With DFT (r2SCAN), we obtain for Fe3Co3Ni2 in P4mm a mass density of 8.54 g/cm³, an energy above the lowest-energy combination of other phases of 52 meV per atom, a cohesive energy of 4.81 eV atom⁻¹ and a total DOS at the Fermi energy of 0.47 per eV per atom.

With r²SCAN+rVV10, we obtain for Ni2SbTe2 in P6_3/mmc a shear modulus G of 26 GPa and a Young's modulus E of 67 GPa.

With r²SCAN+U, we obtain for RbCuO2 in Pmmm an E_form of -1.03 eV atom⁻¹.

With DFT (r2SCAN), we obtain for a (11-20) slab of ordered Zr0.75Ti0.25Ta4N6 in P312 a vacuum work function of 3.75 eV.

With r²SCAN+rVV10, we obtain for MgAl14O18(NO3)2(OH)6 in R-3 an E_form of -2.53 eV atom⁻¹.

Measurements on Lu2O3 (bixbyite, Ia-3) find a thermal conductivity of 12.6 W/(m K). With DFT (r2SCAN), we obtain for lutetium oxide in R-3c (temperature: 300) a c-axis lattice thermal conductivity at room temperature from the Boltzmann transport equation with r2SCAN of 15.29 W/m-K.

When ZrGa2 (Cmmm) is measured, the volume is 17.69 Å³/atom (diffraction). Calculations on ZrGa2 in Cmmm with DFT (r2SCAN) yield a V/N of 17.7 Å³/atom.

Calculations on ZrGeSi in Cmcm with DFT (r2SCAN) yield an E_form of -0.65 eV atom⁻¹.